Computed values

Crystal & Space group & Case & Method & Remark & Result & measured \\
\hline
Cd$_{2}$La$_{2}$PSbO$_{2}$ & P4mm & point defect $\mathrm{S_{O}}$, 1 out of 8 & GGA-PBEsol & - & substitutional energy 3.59 eV & - \\
Fe2Co4CGe2 & I4/mmm & - & GGA-PBEsol & - & V/N 10.2 A^3/atom & - \\
YI3 & R-3 & - & rev-vdW-DF2 & - & V/N 42.1 A^3/atom & volume = 42.23 Å³/atom (293 K, diffraction) \\
SrSnO3 & Imma & Ba substituting for Sr, 25% Ba & r²SCAN & - & a 5.762 Å; unit-cell edge length b 8.114 Å; cell parameter along the c axis 5.799 Å; doped-site bond distance d$_{avg}$, averaged over the 5 nearest neighbours 2.724 Å; volume change per atom 1.653 % & - \\
PtIr$_{9}$W$_{2}$ & P4/mmm & - & HISS & - & N(E) within ~0.4 eV of E$_{F}$ 0.385 states/eV per atom & - \\
Fe$_{5}$Si (010) & Cmmm & thickness t = 11.8 Å & GGA-PBEsol & - & calculated E$_{g}$ 0.00 eV & - \\
Al$_{4}$CuRu & P4/mmm & point defect $\mathrm{Cu_{Ru}}^{0}$, 24-atom supercell, referenced to the pure elements & optB86b-vdW & doubtful: it includes the strain energy of another functional's geometry & formation enthalpy 0.18 eV & - \\
VNbO4 & P2/c & - & GGA-PBEsol & - & calculated E$_{g}$ 0.00 eV & - \\
HMnCl$_{3}$ & - & point defect $\mathrm{In_{Mn}}$ in a sheet, 1 out of 6 & r²SCAN & not the ground state & net spin magnetisation per cell 26 μ_B; largest atomic spin magnetic moment 4.559 μ_B & - \\
AlTa$_{4}$Ge & I422 & - & GGA-PBEsol & - & softest optical mode frequency at q = 0 (negative if unstable) 94.27 cm^-1 & - \\
ordered Mg$_{0.25}$Cd$_{0.75}$O & Cmmm & point defect $\mathrm{H_{i}}^{0}$, 32-atom supercell, referenced to the pure elements & HSE & doubtful: it includes the strain energy of another functional's geometry & formation enthalpy 1.21 eV & - \\
SnGeSi2O8 & P1 & - & r²SCAN & - & V/N 15.6 A^3/atom & - \\
ordered Mg$_{0.5}$Cd$_{0.5}$S (010) & Pna2$_{1}$ & thickness t = 4.1 Å & TPSS & doubtful: it includes the strain energy of another functional's geometry & surface energy 0.38 J/m2 & - \\
MoHf$_{4}$Ge$_{3}$ & C2/c & point defect $\mathrm{Zn_{Ge}}$ (next to 2 Ge and 8 Hf), 1 out of 12 & GGA-PBEsol & - & N(E) within ~0.4 eV of E$_{F}$ 0.587 states/eV per atom & - \\
Hf$_{3}$Se$_{4}$Te$_{2}$ & C2/m & point defect $\mathrm{V_{Hf}}^{0}$ (next to 6 Se), 27-site supercell & rVV10 & - & N(E) within ~0.4 eV of E$_{F}$ 0.472 states/eV per atom & - \\
MoW$_{3}$Nb (010) & Fmm2 & thickness t = 9.0 Å & r2SCAN+SOC & - & N(E) within ~0.2 eV of E$_{F}$ 0.741 states/eV per atom & - \\